First-principles data

DFT-PBEsol gives cooperite (PtS) (at 10 gigapascals) a volume of 17.1 Å³/atom. As measured, PtS (P42/mmc) at ambient pressure has a volume of 18.36 Å³/atom (diffraction).
DFT (LDA) gives tetragonal Ti₂In [I4/mmm] a volume of 17.4 Å³/atom.
TPSS gives cubic Li₂AuSn [F4̄3m] (at 16 gigapascals) a volume of 14.5 Å³/atom. Experimentally, Li2AuSn (F-43m) at ambient pressure has a volume of 16.68 Å³/atom (diffraction).
DFT-PBEsol predicts that CrB-type NbB [Cmcm] (-1% uniaxial strain along [010]) has a volume of 11.2 Å³/atom. In experiments on unstrained NbB (Cmcm), the volume is 11.39 Å³/atom (diffraction).
DFT-PBEsol gives β-NaN₃ (at 5 gigapascals) a volume of 12.5 Å³/atom.
DFT-PBE gives tetragonal SnPbTe₂ [P4/mmm] a volume of 34.1 Å³/atom.
PET-OMAD-S (machine-learned potential) gives ZnHgS2 [P-4m2] a volume of 22.0 Å³/atom.
DFT-r2SCAN gives InP (under biaxial strain of +1% in the (111) plane) a volume of 26.0 Å³/atom. In the lab, unstrained InP (F-43m) shows a volume of 25.27 Å³/atom (diffraction).
DFT-PBEsol predicts that NbO [Pm-3m] has a volume of 12.2 Å³/atom. Experiment gives it a volume of 12.44 Å³/atom (diffraction).
DFT-PBEsol predicts that Cr3Si-type Mo₃Si has a volume of 14.4 Å³/atom. As measured, it has a volume of 14.64 Å³/atom (diffraction).
DFT-r2SCAN gives Zr2As2S [P-3m1] a volume of 24.2 Å³/atom.
DFT-PBEsol predicts that trigonal CdAs₂O₆ [P3̄1m] (at 1.5 gigapascals) has a volume of 11.2 Å³/atom. When CdAs2O6 (P-31m) at ambient pressure is measured, the volume is 10.91 Å³/atom (293 K, diffraction).